Simulation summary

LDA predicts that UAs in Pm-3m has a formation energy of -0.37 eV/atom. Experiment gives UAs (Fm-3m) a formation enthalpy of -234.3 kJ/mol (298.15 K, National Bureau of Standards selected thermochemical value). PET-OMat-S (machine-learned potential) predicts that Y₂Li₂In in P4/mbm has a formation energy of -0.14 eV/atom.